DFT results

## Ge2Ni3PdSi2 in #6, under biaxial strain of -1% in the (001) plane
GGA-PBE results
a: 5.340 Å
b lattice parameter: 3.411 Å
length of lattice vector c: 5.989 Å
volumetric mass density: 7.367 g/cm^3
mean nearest-neighbour distance: 2.346 Å
minimum first-shell distance around Ge: 2.320 Å

## 3C-SiC in F-43m
GGA-PBEsol results
V/N: 10.4 Å³ per atom
experimental value: volume 10.35 Å³/atom (diffraction)

## ordered Al0.25Sc0.5In0.25N in #123
GGA-PBEsol results
bulk elastic modulus: 209 GPa

## Ga2STe2, ultrathin sheet
GGA-PBE results
remark: doubtful
WF: 5.50 eV

## germanium telluride, ultrathin sheet
GGA-PBE results
orientationally averaged effective hole mass (harmonic average): 0.146 m0

## ordered PbS0.6Te0.4 in #139, under biaxial strain of +1.5% in the (110) plane
LDA results
calculated bandgap: 0.00 eV

## Al2BaTe4 in #97
rev-vdW-DF2 results
ΔE_f: -0.96 eV/atom

## O7ScSi2Y in #15, ordered, space group C2, 33% unlike pairs
LAK results
remark: doubtful: it includes the strain energy of another functional's geometry
ΔE relative to the C2 ordered structure (100% unlike pairs): 21.13 meV atom⁻¹

## AsB2P in #115
r²SCAN results
elastic stiffness c33: 324.8 GPa
elastic stiffness c44: 175.2 GPa
Poisson's ratio (Voigt–Reuss–Hill average): 0.128
Vickers hardness predicted by an empirical model: 23.30 GPa
polycrystalline longitudinal sound velocity: 9.293 km s⁻¹
polycrystalline shear wave velocity: 6.068 km s⁻¹

## ordered Mo0.5W0.5O3 in #99, under biaxial strain of +1.2% in the (110) plane
CHGNet 0.3.0 (machine-learned potential) results
avg. in-plane stress (+ = tension): 3.847 GPa

## strontium magnesium tungstate in #87, under biaxial strain of -3% in the (001) plane
GGA-PBEsol results
V/N: 12.0 Å³ per atom

## ReCrO4 in Immm, +2.25% uniaxial strain along [001]
GGA-PBEsol results
calculated bandgap: 0.00 eV

## Ag3CuNi2Sn2 in #6
r²SCAN results
V/N: 15.9 Å³ per atom

## PbZn2Se3 in Immm
GGA-PBEsol results
volumetric mass density: 7.341 g/cm^3
mean nearest-neighbour distance: 2.640 Å
a: 3.849 Å
b lattice parameter: 5.778 Å
length of lattice vector c: 11.69 Å
average nearest-neighbor distance at the 6-coordinate Pb site: 2.927 Å

## AlVC2 in P3m1
GGA-PBEsol results
remark: doubtful: the average over energy may be far from the value at the Fermi level itself, and can even change the other way
average DOS within approximately ±0.4 eV of the Fermi level: 0.358 states/eV per atom
spin polarization ratio near the Fermi energy: 10.09 %

## O4TaTi in #65
GGA-PBE results
average DOS within approximately ±0.2 eV of the Fermi level: 0.543 states/eV per atom
spin polarization ratio near the Fermi energy: 38.86 %
largest atomic spin magnetic moment: 0.330 μ_B